Calculated properties

Calculations on ScAuGa in P-62m with DFT (r2SCAN) yield a Bader partial charge averaged over Sc sites of 1.64 e, a Bader partial charge averaged over Au sites of -1.67 e and a Bader partial charge averaged over Ga sites of 0.03 e.
Calculations on Cs2Li2SnI6 in C2/m with r2SCAN+rVV10 yield an abs(C$_{Q}$) for Li of 0.199 MHz, a highest Li NQR frequency of 0.099 MHz, an EFG tensor eigenvalue V$_{zz}$ for Sn of 3.42 ×10²¹ V/m² and an asymmetry parameter of the electric field gradient at Sn of 0.35.
With hybrid DFT (HSE06), we obtain for monoclinic CaCoO$_{5}$Te in C2/c, #15 a max abs(m) in Co atomic spheres of 2.49 μB.
With r2SCAN+rVV10, we obtain for N3SO2F in Cc an EFG tensor eigenvalue V$_{zz}$ for S of -8.76 ×10²¹ V/m², an asymmetry parameter of the electric field gradient at S of 0.86, an abs(C$_{Q}$) for S of 14.7 MHz, a highest S NQR frequency of 8.20 MHz, an EFG tensor eigenvalue V$_{zz}$ for F of 24.4 ×10²¹ V/m² and an asymmetry parameter of the electric field gradient at F of 0.08.
Calculations on hexagonal BaGeZn in P6$_{3}$/mmc, #194 with DFT (r2SCAN) yield a wavelength of the dip in reflectivity of 520 nm and a reflectivity at the dip of 33 %.
With r2SCAN+rVV10, we obtain for monoclinic C$_{4}$H$_{4}$N$_{2}$OS in P2$_{1}$/c, #14 an electron DOS mass m$_{de}$ of 2.2 m₀, a conduction-band effective DOS at 300 K of 8.3e+19 per cm³, an energy separation to the next conduction band of 0.00 eV, an effective mass of holes of 14 m₀, a hole DOS mass m$_{dh}$ of 12 m₀ and a N$_{v}$ at 300 K of 9.9e+20 per cm³.
Calculations on LiUNpSe4 in Imma with hybrid DFT (HSE06) yield a calculated lowest direct bandgap of 1.30 eV.
Calculations on tetragonal MgRh$_{5}$Ta$_{4}$ in P4/mmm, #123 with DFT (r2SCAN) yield a wavelength of the dip in reflectivity of 690 nm and a reflectivity at the dip of 54 %.
With r2SCAN+rVV10, we obtain for orthorhombic HgPSbSr$_{2}$ in Cmc2$_{1}$, #36 an electron DOS mass m$_{de}$ of 0.12 m₀, a conduction-band effective DOS at 300 K of 1.1e+18 per cm³, an energy separation to the next conduction band of 0.49 eV, an effective mass of holes of 0.45 m₀, a hole DOS mass m$_{dh}$ of 0.76 m₀ and a N$_{v}$ at 300 K of 1.7e+19 per cm³.
With DFT (r2SCAN), we obtain for hexagonal AuC$_{3}$Ti$_{4}$ in P6$_{3}$/mmc, #194 an average interband dielectric loss factor ε″ over the 800–2500 nm band of 43.
With DFT (r2SCAN), we obtain for rhombohedral O$_{8}$Rh$_{4}$Y in R-3m, #166 a saturation magnetic polarisation J$_{s}$ of 0.071 T and a spin polarization of the density of states at the Fermi level of -72 %.
Calculations on orthorhombic LaMgRbSe$_{3}$ in Cmcm, #63 with r2SCAN+rVV10 yield a m$_{e}$* along a of 0.48 m₀, an effective electron mass in the b direction of 1.1 m₀ and a conduction-band effective mass along c of 1.2 m₀.
Calculations on Rh5Ge7 in I4mm with DFT (r2SCAN) yield an ε′(633 nm) of 6.1 and an Im(ε) at 633 nm of 23.
With DFT (r2SCAN), we obtain for orthorhombic O$_{4}$SeSiY$_{2}$ in Pbcm, #57 a single-crystal elastic constant C11 of 208 GPa, a single-crystal elastic constant C12 of 79.1 GPa, a single-crystal elastic constant C13 of 57.4 GPa, a single-crystal elastic constant C22 of 228 GPa, a single-crystal elastic constant C23 of 67.0 GPa and a single-crystal elastic constant C33 of 215 GPa.
With DFT (r2SCAN), we obtain for tetragonal CoPt$_{9}$Zr$_{2}$ in P4/mmm, #123 a bulk modulus B$_{0}$ of 239 GPa.
Calculations on NaTl3Se2 in C2/m with r2SCAN+rVV10 yield a convex hull distance ΔE$_{hull}$ of 30 meV per atom, an E$_{coh}$ per atom of 2.87 eV per atom, a ρ$_{calc}$ of 7.04 g/cc and a heat of formation with spin-orbit effects included of -0.551 eV per atom.
With DFT (r2SCAN), we obtain for cubic CuLaSn in F-43m, #216 an imaginary part of the interband dielectric function at 0.5 eV of 15, an imaginary part of the interband dielectric function at 0.75 eV of 21, an imaginary part of the interband dielectric function at 1 eV of 22, an imaginary part of the interband dielectric function at 1.25 eV of 22, an imaginary part of the interband dielectric function at 1.5 eV of 20 and an imaginary part of the interband dielectric function at 2 eV of 17.
With DFT (r2SCAN), we obtain for V2GaC in R3m a Bader partial charge averaged over V sites of 1.18 e, a Bader partial charge averaged over Ga sites of -0.59 e and a Bader partial charge averaged over C sites of -1.77 e.
Calculations on monoclinic Cl$_{3}$CuFr in C2/c, #15 with hybrid DFT (HSE06) yield a max abs(m) in Cu atomic spheres of 0.67 μB and a max abs(m) in Cl atomic spheres of 0.13 μB.
With r2SCAN+U, we obtain for monoclinic Al$_{15}$Fe$_{9}$O$_{32}$ in C2, #5 a single-crystal elastic constant C46 of 34.7 GPa.
With DFT (r2SCAN), we obtain for Mg2[B2O4(OH)](OH) in P21/c a single-crystal elastic constant C46 of -8.7 GPa.
As measured, PtZr (Pm-3m) has a volume of 18.13 Å³/atom (diffraction). With DFT (r2SCAN), we obtain for orthorhombic PtZr in Cmcm, #63 a V/N of 19.1 Å³/atom.
Calculations on Y3Ru2Cu in P4/mmm with DFT (r2SCAN) yield a ΔH$_{f}$ of -0.32 eV per atom.
With DFT (r2SCAN), we obtain for cubic AgBa in Pm-3m, #221 a wavelength of the dip in reflectivity of 650 nm and a reflectivity at the dip of 22 %.